Crystal, Space group, Theory, Remark, Calculated band gap [eV], lab value
ordered Cs₀.₈₇₅Li₀.₁₂₅Ge, Pa3̄, DFT-HSE06, -, 1.71, -
Cu3(PO4)2, P21/c, DFT-HSE06, -, 3.83, -
PtTiF₄, Pmma, r2SCAN+U, -, 0.00, -
Ba2GeTe2Se2, Pnma, DFT-HSE06, -, 1.70, -
ordered Ga₀.₅Al₁.₅O₃, P321, r2SCAN+U, -, 4.62, "Ga0.5Al1.5O3 (alloy, R-3c): band gap = 7.88 eV (film, XPS energy-loss onset)"
K₃TiMn₂P₃S, Cm, r2SCAN+rVV10, -, 0.89, -
HfSi₂N₄, Pnma, DFT-r2SCAN, -, 2.85, -
YFeScCrN4, Cmc21, DFT-r2SCAN, -, 0.68, -
Br₂O₃, P1̄, DFT-HSE06, -, 2.32, -
NbO₂F, P4mm, DFT-r2SCAN, -, 3.10, "NbO2F (alloy, Pm-3m): band gap = 3.2 eV"
VCoRuSi, P4/nmm, DFT-r2SCAN, -, 0.00, -
Zr(CN₂)₂, P4/nbm, r2SCAN+rVV10, -, 2.56, -
ThTe2, Immm, r2SCAN+rVV10, -, 0.00, -
V₂Mn₃Al, P3̄m1, DFT (LDA), -, 0.00, -
Cs3Cu5Mg3F24, Cm, r2SCAN+U, -, 1.61, -
Zn₃Mo₂N₄, P3̄m1, DFT-r2SCAN, -, 0.00, -
GdBiO3, P63/mmc, DFT-HSE06, -, 1.63, "GdBiO3 (fluorite-type cubic, Fm-3m): band gap = 2.25 eV (powder, UV-Vis diffuse reflectance)"
K₅Ag₈TbF₃₂, P422, DFT-HSE06, 4f levels left out, 3.84, -
orthorhombic CaFeO₃, -, DFT-HSE06, -, 0.31, -
Ba4Sb2S, I-42d, r2SCAN+rVV10, -, 1.16, -
CoZnPF, Cmc2₁, r2SCAN+rVV10, -, 0.00, -
GeS2, I-42d, DFT-HSE06, -, 3.77, "GeS2 (amorphous): optical gap = 3.2 eV (298 K, approximate)"
Ni₃MoO₆, R3, DFT-HSE06, -, 2.62, -
SbAs, C2/m, r2SCAN+D4, -, 0.00, "SbAs (R3m): band gap = 0 eV (metallic, no gap)"